Computed values

We ran PET-OMAD-S+D3(BJ) (machine-learned potential) on NaInW2O8 (space group P2) and found that its volume is 11.9 Å3/atom. In the lab, NaInW2O8 (P2/c) shows a volume of 12.27 Å³/atom (diffraction).